Computed values

We ran DFT-PBE on Cr<sub>4</sub>MnFeB<sub>4</sub> in P4/m, #83 and found that its atomic volume is 9 Å3/atom.
When rubidium fluoride in Fm-3m, #225 (ε_[110] = +2%, uniaxial) is calculated with DFT-PBE, the atomic volume is 23 Å3/atom. When unstrained RbF (Fm-3m) is measured, the volume is 22.43 Å³/atom (diffraction).
We ran revPBE on InBPAs in R3m, #160 and found that its lowest zone-center optical phonon frequency (negative if imaginary) is 72.54 cm-1.
We ran PET-OMat-S (machine-learned potential) on rhombohedral Mg2AlNbS6 in #146 and found that its elastic tensor component C<sub>44</sub> is 10.49 GPa, its Poisson's ratio ν<sub>H</sub> in the Hill approximation is 0.322, its speed of sound (longitudinal, polycrystalline) is 5.153 km/s, its polycrystalline shear wave velocity is 2.641 km/s and its Θ<sub>D</sub> (elastic) is 321.9 K.
When WVO<sub>4</sub> in Cmmm, #65 (ε_[100] = -2.4%, uniaxial) is calculated with WC, the atomic volume is 10 Å3/atom.
When M'-yttrium tantalate (pressurized to 5 GPa) is calculated with DFT-PBE, the atomic volume is 12 Å3/atom. As measured, YTaO4 (P2/c) at ambient pressure has a volume of 12.22 Å³/atom (diffraction).
When Zn<sub>2</sub>SSe in R-3m, #166 is calculated with DFT-PBEsol, the E<sub>form</sub> is -0.5 eV/atom.
When MoZrCN in P4/mmm, #123 (fixed HfZrCN cell) is calculated with DFT-PBE, the average DOS within approximately ±0.2 eV of the Fermi level is 0.554 states/eV per atom and the average electron speed at the Fermi level is 5.274 10⁵ m/s.
When Mo<sub>5</sub>CrN<sub>6</sub> in C2/m, #12 is calculated with DFT-PBEsol, the average DOS within approximately ±0.4 eV of the Fermi level is 0.552 states/eV per atom.
We ran DFT-PBE on Li<sub>2</sub>Ag in P6/mmm, #191 (remark: without LO-TO splitting) and found that its highest-frequency Γ mode without LO–TO splitting is 398 cm-1.
When technetium mononitride in Pm-3m, #221 (pressurized to 6 GPa) is calculated with LAK, the atomic volume is 11 Å3/atom.
When ZrPtS4 in P3m1 is calculated with MACE-MPA-0+D3(BJ) (machine-learned potential), the elastic tensor component C<sub>44</sub> is 6.64 GPa and the Poisson's ratio ν<sub>H</sub> in the Hill approximation is 0.300.
We ran PET-OMat-S (machine-learned potential) on manganese telluride in R-3m, #166 and found that its atomic volume is 24 Å3/atom. In experiments on MnTe (P63/mmc), the volume is 24.89 Å³/atom (diffraction).
We ran PET-OMat-S (machine-learned potential) on MnRuGa<sub>2</sub> in P4/mmm, #123 and found that its bulk modulus is 116 GPa.
We ran DFT (r2SCAN) on NbW<sub>2</sub>MoO<sub>8</sub> in Cmmm, #65 and found that its calculated band-gap energy is 0.0 eV.
When SiPbN<sub>2</sub>F<sub>2</sub> in Cmmm, #65 is calculated with AM05 (remark: doubtful), the average DOS within approximately ±0.2 eV of the Fermi level is 0.414 states/eV per atom.
We ran DFT-PBEsol on MgZn<sub>2</sub>O<sub>3</sub> in P3m1, #156 (P3m1 atomic arrangement with 33% mixed pairs) and found that its atomic volume is 12 Å3/atom.
When Mn<sub>6</sub>GaAgN<sub>2</sub> in Fm-3m, #225 is calculated with PET-OMat-S (machine-learned potential), the bulk modulus is 75 GPa.
We ran DFT-PBEsol on a freestanding sheet of In<sub>2</sub>ClBr (under an in-plane biaxial strain of +3%) and found that its m<sub>h</sub>* (harmonic average over directions) is 0.434 mₑ, its energy difference ΔE with respect to the unstrained lattice is 4.825 meV per atom and its avg. in-plane σ<sub>2D</sub> (tension > 0) is 0.600 N/m.
We ran WC on ScAl<sub>3</sub>O<sub>6</sub> in Cm, #8 and found that its atomic volume is 10 Å3/atom.
We ran DFT-PBEsol on HfSe2 in I-42d (remark: doubtful) and found that its m<sub>h</sub>* (harmonic average over directions) is 2.146 mₑ.
When CaVOF4 in Fdd2 is calculated with DFT (r2SCAN), the largest local magnetic moment (spin contribution) is 1.040 μB.
We ran HSE06@PBE on hexagonal mercury(II) oxide (ε_[1-100] = -0.75%, uniaxial) and found that its calculated smallest direct gap is 2.345 eV.
When aluminium phosphate in P3<sub>1</sub>21, #152 (fixed FePO<sub>4</sub> cell) is calculated with DFT (LDA), the CBM effective mass is 0.53 mₑ.
We ran DFT-PBEsol on In<sub>3</sub>Ga<sub>2</sub>AlSb<sub>6</sub> in P3m1, #156 (P3m1 atomic arrangement with 0% mixed pairs) and found that its atomic volume is 32 Å3/atom.
When SnSi<sub>5</sub>C<sub>6</sub> in C2, #5 (+1.6% (100) biaxial strain) is calculated with DFT (r2SCAN), the m<sub>h</sub>* (harmonic average over directions) is 0.476 mₑ, the energy difference ΔE with respect to the unstrained lattice is 8.934 meV per atom and the mean in-plane stress σ<sub>∥</sub> (positive = tensile) is 7.956 GPa.
We ran DFT (r2SCAN) on 4H-germanium and found that its elastic tensor component C<sub>33</sub> is 172.2 GPa, its elastic tensor component C<sub>44</sub> is 47.11 GPa, its Poisson's ratio ν<sub>H</sub> in the Hill approximation is 0.200, its empirical Vickers hardness estimate is 8.401 GPa, its speed of sound (longitudinal, polycrystalline) is 5.302 km/s and its polycrystalline shear wave velocity is 3.247 km/s. In the lab, Ge (Fd-3m) shows a Poisson's ratio of 0.207 (isotropic average of measured elastic constants), a microindentation hardness of 800 kgf/mm² (single crystal) and a longitudinal speed of sound of 5400 m/s. In the lab, Ge (cubic, Fd-3m) shows a transverse speed of sound of 3.2 km/s.
We ran DFT-PBEsol on rock-salt SnS in Fm-3m and found that its bulk modulus is 62 GPa. As measured, SnS (gamma) has a bulk modulus of 86 GPa.
When YAu<sub>2</sub>Cd in Fm-3m, #225 is calculated with AM05, the atomic volume is 20 Å3/atom.
We ran SCAN on Ti<sub>2</sub>TaWN<sub>4</sub> in P3m1, #156 (-3% (0001) biaxial strain) and found that its average DOS within approximately ±0.2 eV of the Fermi level is 0.369 states/eV per atom.
We ran DFT-PBEsol on Ni<sub>3</sub>PdSi<sub>4</sub> in Pm, #6 (ε_[010] = -1.2%, uniaxial) and found that its atomic volume is 13 Å3/atom.
We ran PW91 on a freestanding sheet of GeBi<sub>2</sub>Te<sub>4</sub> (uniaxial Δa/a<sub>0</sub> = +2%, with a the shortest lattice vector) and found that its calculated smallest direct gap is 1.045 eV.